At the LDA level, tetragonal Ca2Cu2CoO2S2 [I4/mmm, #139] (remark: doubtful) shows a max. atomic spin moment ms of 1.459 μ_B.
At the LDA level, the (100) surface of Rb4IrO4 [I4/m] (8.2 Å film) (remark: not the ground state) shows a max. atomic spin moment ms of 1.499 μ_B.
At the r2SCAN level, Re substituting for Mg in Mg2C3 [Pnnm] (6.25% Re) (remark: doubtful) shows a max. atomic spin moment ms of 0.368 μ_B.
According to HSE06, a neutral Sb vacancy (site 2 of 3) in Al4AsSb3 [P3m1] (72-atom cell) has a max. atomic spin moment ms of 0.061 μ_B.
According to BEEF-vdW, AgCuAsO4 [I-4] has a max. atomic spin moment ms of 0.548 μ_B.
At the r2SCAN+rVV10 level, the (001) surface of InCrO3 [Pnma] (5.2 Å film) (remark: not the ground state) shows a max. atomic spin moment ms of 2.486 μ_B.
At the PBEsol level, the (010) face of sanguite (potassium copper trichloride) (film thickness 13.7 Å) (remark: not the ground state) shows a max. atomic spin moment ms of 0.489 μ_B.
According to r2SCAN, the (110) surface of UTi2O6 [C2/m] (6.8 Å film) has a max. atomic spin moment ms of 1.646 μ_B.
At the SOGGA level, a 2D sheet of triclinic MnTa2F12 [P-1, #2] (N = 2 layers) shows a max. atomic spin moment ms of 4.563 μ_B.
At the SCAN+rVV10 level, CuAgBiF8 [Cm] shows a max. atomic spin moment ms of 0.803 μ_B.
According to TASK, tetragonal ZrMoO4 [I41/amd, #141] has a max. atomic spin moment ms of 1.915 μ_B.
At the HSE06 level, Tl2MnSnCl6 [R-3] (remark: not the ground state) shows a max. atomic spin moment ms of 4.618 μ_B.
According to LDA+U, cubic CsRb2CrF6 [Fm-3m, #225] has a max. atomic spin moment ms of 2.859 μ_B.
At the HSE06 level, orthorhombic Mn2Fe2CoPd2Ni [Fmmm, #69] shows a max. atomic spin moment ms of 4.051 μ_B.
According to PBEsol, monoclinic Pb2CoTeO6 [C2/m, #12] has a max. atomic spin moment ms of 2.478 μ_B. In experiments on Pb2CoTeO6 (P21/c), the ordered moment is 2.43 μB (for Co, at 5 K, by neutron diffraction, on a powder).
According to HSE06, the (100) face of tetragonal KNaGdTaO5 [P4/nmm, #129] (film thickness 5.6 Å) has a max. atomic spin moment ms of 6.905 μ_B.